tetragonal LaInPb (space group I4₁md, tetragonal)
functional: r2SCAN
N(E) within ~0.2 eV of E_F: 0.560 states/eV per atom

tetragonal Pb₂CaTa₃O₉ (space group P4/mmm, tetragonal)
functional: MACE-MPA-0 (machine-learned potential)
elastic stiffness constant C44: 45.63 GPa

SnBi (space group Pm-3m)
functional: r2SCAN
mean Fermi velocity ⟨v_F⟩: 13.28 10⁵ m/s
structural energy difference relative to the Cmce form: 77.83 meV atom⁻¹

Pb3HgSnS5 (space group I4mm), at 2 GPa
functional: PBEsol
volume: 23.6 Å^3/atom

Bi2Sb2Se3Te3 (space group Cm)
functional: PBEsol+D3(BJ)
remark: doubtful: it includes the strain energy of another functional's geometry
formation energy: -0.17 eV atom⁻¹

hexagonal CuNi₃In₂ (space group P6̄m2, hexagonal)
functional: RPBE
volume: 16.8 Å^3/atom

monoclinic NbPtTe₄ (space group P2/m, monoclinic), at 1.5 GPa
functional: r2SCAN+D3(BJ)
unit-cell parameter a: 5.849 Å
b: 3.847 Å
lattice parameter c: 6.950 Å
crystallographic density D_x: 8.478 g/cc
mean nearest-neighbour distance: 2.720 Å
d_min(Te–first shell): 2.679 Å

SnO, sheet
functional: r2SCAN
CBM depth below vacuum: 2.36 eV

HfWCN (space group R3m)
functional: PBE
unit-cell parameter a: 3.168 Å
lattice parameter c: 15.50 Å
crystallographic density D_x: 14.36 g/cc
mean nearest-neighbour distance: 2.208 Å
d_min(Hf–first shell): 2.246 Å
maximum first-shell Hf–neighbour separation r_max: 2.282 Å

tetragonal Pb₂HfSnO₆ (space group I4/m, tetragonal), -0.8% biaxial strain in the (100) plane
functional: PBEsol
lattice parameter c: 8.188 Å
crystallographic density D_x: 9.989 g/cc
mean nearest-neighbour distance: 2.167 Å
d_min(Pb–first shell): 2.621 Å
maximum first-shell Pb–neighbour separation r_max: 3.164 Å
strain perpendicular to the (100) plane: 0.731 %

galena (lead sulphide) (space group Fm3̄m, cubic), +1.2% shear strain between [001] and [110]
functional: PBE
strain energy per atom: 0.247 meV atom⁻¹
shear stress: 0.241 GPa

Y2GeSiO7 (space group Cm), +1% uniaxial strain along [001]
functional: PBE
computed minimum direct band gap: 4.571 eV

orthorhombic beryllium bromide (BeBr₂) (space group Ibam, orthorhombic)
functional: rev-vdW-DF2
remark: without LO-TO splitting
top zone-centre optical mode: 584 1/cm
experimental value: highest zone-centre phonon 585 cm⁻¹ (powder, Raman spectroscopy)

LiMo3O4 (space group Cmmm), at 20 GPa
functional: PBE
unit-cell parameter a: 6.087 Å
b: 8.922 Å
lattice parameter c: 2.672 Å
crystallographic density D_x: 8.210 g/cc
mean nearest-neighbour distance: 1.911 Å
avg. NN distance at the Mo site (6 neighbors): 2.186 Å

Ga2AsSb (space group R3m), on the lattice of In2AsSb
functional: PET-MAD-S 1.6 (machine-learned potential)
softest optical mode frequency at q = 0 (negative if unstable): 62.43 1/cm

rhombohedral Cd₃Hg₂Te₅ (space group R3m, rhombohedral), at 0.5 GPa
functional: PBE
unit-cell parameter a: 4.674 Å
lattice parameter c: 57.09 Å
crystallographic density D_x: 6.347 g/cc
mean nearest-neighbour distance: 2.857 Å
d_min(Cd–first shell): 2.854 Å
maximum first-shell Cd–neighbour separation r_max: 2.859 Å